Computed values

Hf6CuAg5 [Cmm2] was studied in PBEsol, where its aggregate compressional wave velocity V_P equals 4.099 km/s, its polycrystalline transverse sound velocity equals 2.158 km/s and its Θ_D (elastic) equals 271.9 K. In the lab, unstrained AlN (P63mc) shows a volume of 10.43 Å³/atom (diffraction). Within PET-OMat-S (machine-learned potential), AlN [R3m] (+0.8% uniaxial strain along [0001]) is found to have an average volume per atom of 10.7 Å3/atom. AuKPRb [P21/m] was studied in PBEsol (remark: doubtful), where its static dielectric constant κ equals 13.1. ordered Sn0.1Ge0.9 [R3m] was studied in MACE-MPA-0 (machine-learned potential), where its formation energy from the elements equals 0.02 eV atom⁻¹.